Relaxed structures from a DFT study of C on Pb's site in PbSe (Fm-3m)

They can include metastable forms and reference structures, such as a clean host or a free molecule. Learned potentials proposed many of the starting structures, and made any amorphous part.

A periodic cell (CPb26Se27, charge +1, net moment 1 μB), relaxed in HSE06:
54
Lattice="9.2109 0 -9.2109 0 9.2109 -9.2109 9.2109 9.2109 0" pbc="T T T"
Pb 12.378 12.373 -18.376
C 9.939 9.936 -17.699
Se 9.306 9.333 -16.006
Se 12.252 12.294 -15.387
Se 15.315 15.339 -15.425
Pb 15.385 12.314 -15.297
Pb 9.267 12.374 -15.263
Pb 12.356 15.356 -15.288
Pb 12.41 9.226 -15.233
Se 9.154 6.094 -12.39
Se 6.044 9.205 -12.382
Pb 9.242 9.188 -12.254
Se 12.207 9.204 -12.304
Se 9.156 12.245 -12.316
Se 15.302 12.243 -12.335
Pb 6.181 12.289 -12.251
Pb 12.347 12.314 -12.257
Se 12.212 15.339 -12.324
Pb 6.204 6.145 -12.23
Pb 12.328 6.161 -12.221
Pb 9.267 15.379 -12.203
Se 9.028 9.018 -9.396
Se 6.036 6.091 -9.272
Se 12.178 6.149 -9.255
Se 6.11 12.244 -9.271
Se 9.15 15.163 -9.276
Se 9.261 2.358 -9.165
Pb 9.228 6.158 -9.202
Pb 6.172 9.192 -9.189
Pb 12.358 9.205 -9.198
Se 15.17 9.194 -9.237
Pb 15.319 12.222 -9.155
Se 12.269 12.326 -9.242
Pb 9.238 12.357 -9.194
Pb 6.227 15.379 -9.164
Pb 3.052 6.109 -9.142
Se 2.419 9.332 -9.121
Pb 6.141 0.028 -6.15
Se 6.121 3.052 -6.203
Pb 0.079 6.105 -6.17
Se 3.03 6.132 -6.187
Se 9.173 6.152 -6.248
Se 6.124 9.206 -6.218
Se 9.184 12.326 -6.157
Pb 3.152 3.112 -6.07
Pb 6.211 6.161 -6.104
Pb 9.233 9.205 -6.069
Se 12.281 9.228 -6.145
Se 9.19 9.195 -3.254
Pb 3.074 0.028 -3.082
Se 3.013 3.052 -3.098
Se 6.083 6.138 -3.131
Pb 9.278 12.221 -3.115
Pb 6.267 9.216 -2.958

A periodic cell (CPb26Se27), relaxed in HSE06:
54
Lattice="9.2109 0 -9.2109 0 9.2109 -9.2109 9.2109 9.2109 0" pbc="T T T"
Pb 9.174 12.165 -15.422
Se 12.367 12.256 -15.309
Se 15.462 15.349 -15.319
Se 9.268 9.192 -15.165
Pb 12.243 12.296 -12.361
Pb 18.373 12.326 -12.372
Pb 15.312 15.379 -12.357
Se 6.2 9.244 -12.266
Pb 9.186 9.209 -12.326
Se 9.277 12.341 -12.26
Se 15.41 12.326 -12.265
Se 9.289 6.164 -12.179
Se 12.359 9.214 -12.208
Se 12.356 15.35 -12.213
C 17.999 9.655 -9.677
Pb 6.131 9.212 -9.274
Pb 12.317 9.169 -9.275
Se 16.019 9.336 -9.288
Pb 9.187 12.317 -9.269
Pb 15.3 12.327 -9.297
Pb 12.237 15.343 -9.263
Se 9.217 2.359 -9.25
Pb 9.22 6.138 -9.232
Se 12.425 6.101 -9.162
Se 6.281 6.161 -9.173
Se 3.295 9.194 -9.196
Se 12.371 12.246 -9.163
Se 6.203 12.342 -9.187
Se 9.318 15.167 -9.144
Se 9.463 9.002 -9
Pb 2.973 9.183 -6.27
Pb 15.389 9.221 -6.265
Pb 6.138 6.14 -6.214
Pb 12.24 6.138 -6.217
Pb 12.264 12.236 -6.195
Pb 6.098 12.295 -6.216
Pb 9.197 15.339 -6.218
Se 6.244 3.059 -6.118
Se 3.169 6.137 -6.085
Se 6.255 9.213 -6.105
Pb 9.183 9.163 -6.141
Se 9.3 12.243 -6.094
Se 9.302 6.104 -6.039
Se 12.438 9.208 -6.03
Pb 6.097 3.082 -3.15
Pb 6.065 9.234 -3.182
Pb 3.033 6.142 -3.108
Pb 12.192 9.221 -3.073
Se 3.134 3.06 -3.01
Se 6.226 6.153 -3.028
Pb 9.167 6.157 -3.04
Se 9.178 9.336 -2.45
Pb 3.031 2.961 -0.076
Pb 6.204 6.163 -0.082

A periodic cell (CPb26Se27), relaxed in HSE06 with forces of up to 0.12 eV/Å left:
54
Lattice="9.2109 0 -9.2109 0 9.2109 -9.2109 9.2109 9.2109 0" pbc="T T T"
Pb 12.391 12.364 -18.367
Pb 15.425 15.4 -18.376
C 9.828 9.836 -17.807
Se 9.267 9.292 -16.064
Se 12.265 12.308 -15.375
Se 15.324 15.34 -15.419
Pb 6.223 9.247 -15.327
Pb 15.409 12.331 -15.278
Pb 12.378 15.382 -15.267
Pb 12.446 9.229 -15.194
Pb 9.279 12.364 -15.247
Se 9.165 6.07 -12.396
Se 6.042 9.209 -12.389
Pb 9.294 9.205 -12.338
Se 12.23 9.209 -12.305
Se 9.17 12.254 -12.332
Se 15.305 12.265 -12.334
Se 12.22 15.338 -12.314
Pb 6.227 6.17 -12.207
Pb 12.325 6.16 -12.207
Pb 3.11 9.247 -12.207
Pb 6.191 12.265 -12.241
Pb 12.366 12.326 -12.234
Pb 9.266 15.397 -12.212
Se 8.94 9.006 -9.481
Se 6.029 6.065 -9.262
Se 6.094 12.253 -9.259
Se 9.146 15.167 -9.279
Se 9.231 2.322 -9.193
Se 12.187 6.133 -9.246
Pb 9.229 6.185 -9.203
Pb 12.3 9.21 -9.165
Se 15.134 9.199 -9.237
Se 2.36 9.289 -9.161
Pb 15.35 12.221 -9.156
Pb 9.245 12.335 -9.189
Se 12.26 12.33 -9.233
Pb 3.058 6.151 -9.13
Pb 6.077 9.212 -9.139
Se 6.126 3.056 -6.205
Pb 0.091 6.145 -6.162
Se 3.036 6.144 -6.183
Se 9.183 6.138 -6.24
Se 6.125 9.211 -6.197
Se 9.195 12.331 -6.166
Pb 3.162 3.107 -6.061
Pb 6.226 6.161 -6.107
Pb 9.271 9.21 -6.126
Se 12.287 9.239 -6.141
Se 9.19 9.201 -3.288
Se 3.012 3.056 -3.092
Se 6.084 6.112 -3.135
Pb 9.277 12.22 -3.084
Pb 6.264 9.213 -2.955

A periodic cell (CPb26Se27), relaxed in HSE06:
54
Lattice="9.2109 0 -9.2109 0 9.2109 -9.2109 9.2109 9.2109 0" pbc="T T T"
Pb 12.377 12.367 -18.364
Pb 15.431 15.386 -18.375
C 9.865 9.884 -17.771
Se 9.282 9.319 -16.028
Se 12.254 12.306 -15.385
Se 15.323 15.335 -15.418
Pb 6.216 9.242 -15.342
Pb 15.411 12.318 -15.281
Pb 9.28 12.367 -15.263
Pb 12.371 15.381 -15.273
Pb 12.433 9.233 -15.208
Se 9.161 6.07 -12.397
Se 6.044 9.209 -12.387
Pb 9.264 9.187 -12.316
Se 12.219 9.208 -12.309
Se 9.166 12.254 -12.34
Se 15.312 12.272 -12.328
Se 12.22 15.335 -12.316
Pb 6.223 6.165 -12.211
Pb 12.336 6.165 -12.205
Pb 3.093 9.242 -12.214
Pb 6.197 12.272 -12.236
Pb 12.363 12.315 -12.232
Pb 9.268 15.383 -12.208
Se 8.965 9.011 -9.455
Se 6.029 6.066 -9.267
Se 15.154 9.189 -9.251
Se 6.085 12.253 -9.262
Se 9.146 15.162 -9.28
Se 9.23 2.356 -9.195
Se 12.175 6.139 -9.247
Pb 9.224 6.175 -9.209
Pb 6.103 9.191 -9.168
Pb 12.311 9.214 -9.165
Pb 15.344 12.211 -9.152
Pb 9.245 12.323 -9.187
Se 12.252 12.331 -9.232
Pb 3.057 6.145 -9.132
Se 2.395 9.316 -9.146
Se 9.182 6.142 -6.251
Se 6.126 3.064 -6.202
Pb 0.089 6.14 -6.164
Se 3.036 6.141 -6.181
Se 6.12 9.21 -6.207
Se 9.195 12.332 -6.174
Pb 3.163 3.106 -6.06
Pb 6.228 6.165 -6.096
Pb 9.268 9.214 -6.115
Se 12.278 9.237 -6.15
Se 9.176 9.19 -3.269
Se 3.016 3.063 -3.093
Se 6.084 6.111 -3.134
Pb 9.282 12.209 -3.09
Pb 6.246 9.209 -2.972

A periodic cell (CPb26Se27, charge +2), relaxed in DD-RSH-CAM:
54
Lattice="9.2109 0 -9.2109 0 9.2109 -9.2109 9.2109 9.2109 0" pbc="T T T"
C 10.032 10.045 -17.607
Se 9.319 9.35 -16.037
Se 12.251 12.289 -15.39
Se 15.324 15.339 -15.419
Pb 15.352 12.308 -15.316
Pb 12.344 15.332 -15.297
Pb 9.225 12.413 -15.231
Se 9.158 6.107 -12.376
Se 6.066 9.211 -12.359
Pb 6.174 6.122 -12.257
Se 12.224 9.2 -12.293
Se 15.304 12.244 -12.335
Pb 6.157 12.301 -12.272
Se 9.154 12.261 -12.306
Pb 12.327 12.31 -12.292
Se 12.217 15.339 -12.315
Pb 12.326 6.15 -12.236
Pb 9.202 9.156 -12.234
Pb 9.254 15.384 -12.196
Se 9.05 8.989 -9.374
Se 6.052 6.107 -9.267
Se 6.121 12.261 -9.272
Se 9.171 15.168 -9.257
Pb 12.409 3.2 -9.207
Pb 9.207 6.126 -9.221
Se 12.186 6.152 -9.244
Pb 6.193 9.157 -9.227
Pb 12.374 9.195 -9.219
Se 15.203 9.202 -9.229
Pb 15.261 12.241 -9.175
Pb 9.216 12.348 -9.214
Se 12.276 12.33 -9.232
Pb 12.272 15.281 -9.153
Pb 6.234 15.381 -9.178
Se 9.277 2.341 -9.15
Se 2.388 9.348 -9.11
Se 6.132 3.055 -6.198
Se 3.042 6.136 -6.177
Se 9.184 6.155 -6.241
Se 6.136 9.203 -6.203
Se 9.194 12.33 -6.152
Pb 9.281 15.277 -6.161
Pb 3.148 3.121 -6.071
Pb 6.196 6.154 -6.105
Pb 9.211 9.196 -6.051
Se 12.291 9.233 -6.138
Pb 15.296 9.228 -6.147
Pb 3.217 9.19 -6.004
Se 9.198 9.202 -3.223
Pb 9.259 12.238 -3.173
Se 3.018 3.053 -3.085
Se 6.092 6.142 -3.124
Pb 12.283 9.229 -3.136
Pb 6.254 9.206 -2.971

A periodic cell (CPb26Se27, charge +1, net moment 1 μB), relaxed in DD-RSH-CAM:
54
Lattice="9.2109 0 -9.2109 0 9.2109 -9.2109 9.2109 9.2109 0" pbc="T T T"
Pb 12.379 12.373 -18.38
C 9.93 9.924 -17.707
Se 9.305 9.332 -16.008
Se 12.252 12.295 -15.386
Se 15.319 15.339 -15.423
Pb 15.385 12.312 -15.301
Pb 9.263 12.374 -15.262
Pb 12.353 15.359 -15.29
Pb 12.411 9.223 -15.231
Se 9.157 6.094 -12.388
Se 6.047 9.207 -12.379
Pb 9.242 9.19 -12.267
Se 12.214 9.206 -12.302
Se 9.158 12.248 -12.314
Se 15.303 12.244 -12.334
Pb 6.177 12.289 -12.255
Pb 12.343 12.312 -12.257
Se 12.215 15.338 -12.32
Pb 6.199 6.144 -12.234
Pb 12.326 6.16 -12.223
Pb 9.263 15.383 -12.204
Se 9.022 9.013 -9.401
Se 6.038 6.09 -9.269
Se 12.18 6.148 -9.251
Se 6.113 12.248 -9.269
Se 9.152 15.165 -9.274
Se 9.261 2.352 -9.165
Pb 9.226 6.147 -9.205
Pb 6.159 9.193 -9.188
Pb 12.348 9.209 -9.197
Se 15.176 9.197 -9.233
Pb 15.326 12.225 -9.162
Pb 9.24 12.345 -9.192
Se 12.27 12.328 -9.239
Pb 6.225 15.383 -9.168
Pb 3.05 6.118 -9.146
Se 2.417 9.33 -9.122
Pb 6.151 0.025 -6.15
Se 6.127 3.052 -6.204
Pb 0.075 6.114 -6.172
Se 3.032 6.133 -6.185
Se 9.177 6.151 -6.246
Se 6.126 9.207 -6.212
Se 9.187 12.328 -6.157
Pb 3.15 3.111 -6.072
Pb 6.209 6.16 -6.106
Pb 9.235 9.208 -6.079
Se 12.282 9.23 -6.144
Se 9.195 9.198 -3.248
Pb 3.073 0.025 -3.071
Se 3.013 3.052 -3.092
Se 6.086 6.137 -3.13
Pb 9.271 12.223 -3.108
Pb 6.267 9.214 -2.958

A periodic cell (CPb26Se27), relaxed in DD-RSH-CAM:
54
Lattice="9.2109 0 -9.2109 0 9.2109 -9.2109 9.2109 9.2109 0" pbc="T T T"
Pb 9.183 12.168 -15.421
Se 12.363 12.259 -15.311
Se 15.448 15.348 -15.321
Se 9.27 9.19 -15.163
Pb 12.252 12.293 -12.358
Pb 18.375 12.329 -12.372
Pb 15.323 15.371 -12.35
Pb 12.242 6.143 -12.308
Se 6.198 9.241 -12.268
Pb 9.196 9.204 -12.318
Se 9.274 12.337 -12.259
Se 15.408 12.323 -12.264
Se 9.285 6.155 -12.184
Se 12.363 9.213 -12.227
Se 12.352 15.347 -12.229
C 17.994 9.663 -9.685
Se 9.215 2.371 -9.253
Pb 6.132 9.21 -9.263
Pb 12.329 9.169 -9.278
Se 16.012 9.331 -9.285
Pb 3.035 12.175 -9.278
Pb 9.191 12.313 -9.262
Pb 15.3 12.327 -9.295
Pb 12.237 15.358 -9.262
Pb 9.224 6.121 -9.227
Se 12.42 6.093 -9.163
Se 6.273 6.154 -9.179
Se 3.295 9.194 -9.196
Se 6.203 12.341 -9.193
Se 12.37 12.251 -9.172
Se 9.317 15.169 -9.143
Se 9.461 9.003 -8.998
Pb 2.974 9.193 -6.277
Pb 15.399 9.217 -6.268
Pb 6.148 6.142 -6.213
Pb 12.246 6.133 -6.215
Pb 12.267 12.238 -6.196
Pb 6.103 12.295 -6.208
Pb 9.194 15.349 -6.215
Se 6.235 3.06 -6.13
Se 3.163 6.134 -6.087
Se 6.241 9.214 -6.099
Pb 9.178 9.165 -6.126
Se 9.294 12.244 -6.094
Se 9.304 6.097 -6.043
Se 12.435 9.203 -6.029
Pb 6.099 3.085 -3.151
Pb 6.068 9.237 -3.18
Pb 12.193 9.219 -3.062
Se 3.122 3.062 -3.021
Se 6.215 6.157 -3.036
Pb 9.171 6.165 -3.03
Se 9.183 9.333 -2.461
Pb 6.213 6.174 -0.073

A periodic cell (CPb26Se27), relaxed in DD-RSH-CAM:
54
Lattice="9.2109 0 -9.2109 0 9.2109 -9.2109 9.2109 9.2109 0" pbc="T T T"
Pb 12.381 12.362 -18.367
Pb 15.429 15.401 -18.38
C 9.841 9.85 -17.794
Se 9.274 9.299 -16.051
Se 12.265 12.31 -15.373
Se 15.331 15.338 -15.408
Pb 6.234 9.242 -15.339
Pb 15.4 12.316 -15.289
Pb 9.277 12.363 -15.253
Pb 12.37 15.378 -15.271
Pb 12.454 9.229 -15.194
Se 9.162 6.069 -12.392
Se 6.048 9.204 -12.379
Pb 9.295 9.213 -12.356
Se 12.245 9.207 -12.302
Se 9.168 12.264 -12.342
Se 15.307 12.271 -12.33
Se 12.229 15.338 -12.308
Pb 6.212 6.158 -12.216
Pb 12.322 6.157 -12.205
Pb 3.094 9.241 -12.199
Pb 6.188 12.264 -12.247
Pb 12.352 12.319 -12.24
Pb 9.263 15.398 -12.211
Se 8.941 9.004 -9.48
Se 6.03 6.062 -9.268
Se 6.088 12.262 -9.262
Se 9.143 15.176 -9.282
Se 9.227 2.325 -9.194
Se 12.192 6.13 -9.238
Pb 9.226 6.171 -9.2
Pb 12.291 9.212 -9.164
Se 15.14 9.198 -9.24
Se 2.373 9.295 -9.155
Pb 15.348 12.218 -9.164
Pb 9.239 12.325 -9.199
Se 12.263 12.331 -9.23
Pb 3.043 6.162 -9.135
Pb 6.057 9.21 -9.134
Se 6.136 3.065 -6.2
Se 3.047 6.146 -6.171
Se 9.191 6.131 -6.236
Pb 0.089 6.158 -6.18
Se 6.126 9.211 -6.189
Se 9.198 12.337 -6.162
Pb 3.163 3.106 -6.062
Pb 6.229 6.166 -6.114
Pb 9.266 9.211 -6.13
Se 12.297 9.239 -6.134
Se 9.188 9.196 -3.279
Se 3.019 3.062 -3.085
Se 6.085 6.106 -3.134
Pb 9.27 12.209 -3.084
Pb 6.266 9.212 -2.963
